Compound & Space group & Case & Theory & Remark & Result & experimental value \\
\hline
Ga2NAs & P-4m2 & - & HSE06 & - & calculated band gap 0.00 eV & - \\
Cs2NaInF6 & Fm-3m & - & LDA & - & Poisson's ratio (Hill average) 0.278; longitudinal speed of sound in a polycrystal 4.130 km/s; transverse speed of sound in a polycrystal 2.289 km/s; elastic Debye temperature 300.1 K & - \\
HfPtGe$_2$ & Pmn2$_1$ & - & r2SCAN & - & density of states within about 0.2 eV of the Fermi level 0.348 states/eV per atom & - \\
NaAgF$_2$ & P3m1 & - & r2SCAN & - & density 5.301 g/cm³; mean distance to the nearest neighbour 2.333 Å; lattice constant a 3.232 Å; lattice constant c 17.54 Å; mean distance from the F site to its 6 nearest neighbours 2.374 Å & - \\
ordered Sn$_{0.5}$Ge$_{0.5}$S & - & two-dimensional crystal, +0.75% uniaxial strain in its plane, at right angles to a shortest lattice vector & LDA & - & calculated band gap 0.96 eV & - \\
HfSi$_2$O$_6$ & C222 & - & BLYP & - & calculated smallest direct gap 5.108 eV & - \\
ZrWMo$_2$S$_8$ & Pmm2 & +1% uniaxial strain along [100] & optB88-vdW & - & energy relative to the unstrained cell 1.072 meV/atom; uniaxial stress, positive in tension 1.659 GPa & - \\
In$_2$Ga$_3$AlP$_6$ & P3m1 & - & PBEsol & without LO-TO splitting & highest zone-center phonon 445 cm⁻¹ & - \\
SnSi$_5$C$_6$ & Cm & -0.75% uniaxial strain along [001] & GFN1-xTB (tight binding) & - & electron effective mass 0.70 electron masses & - \\
HfNi2Si2 & I4/mmm & - & PBEsol & - & density of states within about 0.2 eV of the Fermi level 0.515 states/eV per atom & - \\
Mo2GaC MAX phase & P63/mmc & -3.6% biaxial strain in the (11-20) plane & r2SCAN & - & density of states within about 0.2 eV of the Fermi level 0.537 states/eV per atom; energy relative to the unstrained cell 38.87 meV/atom; mean in-plane stress, positive in tension -12.44 GPa & - \\
InGa3As3P & Amm2 & - & MACE-MPA-0 (machine-learned potential) & - & volume 24.5 Å³ per atom & - \\
TiPbPBr & - & sheet & PBEsol & - & mean distance to the nearest neighbour 2.535 Å; height between the outermost atoms 6.234 Å; lattice constant a 3.438 Å; lattice constant b 6.676 Å; mean distance from the Ti site to its 5 nearest neighbours 2.504 Å & - \\
Ga$_3$Al$_3$PSb$_5$ & P3m1 & - & LAK & - & hole mass (harmonic mean over directions) 0.170 m_e & - \\
Sr2BiNbO6 & Pmm2 & - & r2SCAN+rVV10 & - & formation energy -2.60 eV per atom & - \\
Ta2Ru2CN3 & C2/m & - & r2SCAN & doubtful: it includes the strain energy of another functional's geometry & formation energy -0.21 eV per atom & - \\
Zr2S3Se & - & sheet & r2SCAN & - & mean distance to the nearest neighbour 2.586 Å; height between the outermost atoms 3.038 Å; lattice constant a 3.720 Å; lattice constant b 6.441 Å; mean distance from the Zr site to its 6 nearest neighbours 2.602 Å & - \\
CuZr & Pm-3m & -3% biaxial strain in the (111) plane & LDA (VWN) & - & magnetic moment 0.00 μB per atom & - \\
ordered Ga$_{0.5}$Al$_{0.5}$N & P3m1 & on the lattice of InAlN2 & PBE & - & mean distance to the nearest neighbour 2.033 Å; mean distance from the Ga site to its 4 nearest neighbours 2.075 Å & - \\
ordered Cu$_3$Al$_{0.5}$Ga$_{0.5}$ & Pmm2 & - & SevenNet-l3i5 (machine-learned potential) & - & bulk modulus 134 GPa & - \\
Zr$_2$WPtSi$_4$ & Pm & - & PBE & - & density 8.410 g/cm³; mean distance to the nearest neighbour 2.530 Å; lattice constant a 5.264 Å; lattice constant b 3.733 Å; lattice constant c 6.894 Å; β of the conventional cell 100.9 ° & - \\
SnBiSbTe$_4$ & - & two-dimensional crystal & r2SCAN & without LO-TO splitting & highest zone-center phonon 164 cm⁻¹ & - \\
Zn2SeTe & R3m & +3% uniaxial strain along [0001] & LDA & - & volume 24.9 Å³ per atom & - \\
cubic perovskite PbSnO3 & Pm-3m & - & HSE06@PBE & - & calculated smallest direct gap 3.802 eV & PbSnO3 (Fd-3m): band gap = 2.8 eV (powder, UV-vis diffuse reflectance) \\